{"formula": "Al8P7As", "sg": "R3m", "case": "+1.5% biaxial strain in the (0001) plane, other dimensions held", "xc": "PBE", "calculated band gap E_g [eV]": 1.40}
{"formula": "Cd2SeTe", "sg": "P-4m2", "xc": "PET-OMAD-S+D3(BJ) (machine-learned potential)", "frequency of the lowest Γ-point optical mode (negative values denote imaginary frequencies) [cm⁻¹]": 29.99}
{"formula": "Ge2Bi2Te5", "sg": "Cm", "expt.": "Ge2Bi2Te5 (P-3m1): formation enthalpy = -210 kJ/mol (powder, 298 K, EMF of concentration cells)", "xc": "LDA", "E_f [eV/atom]": -0.06}
{"formula": "trigonal vanadium disulfide", "sg": "P-3m1, #164", "expt.": "highest zone-centre phonon = 390 cm⁻¹ (powder, 5 K, far-infrared absorption in a CsI pellet)", "xc": "LDA", "remark": "without LO-TO splitting", "highest optical phonon frequency at Γ [cm⁻¹]": 446}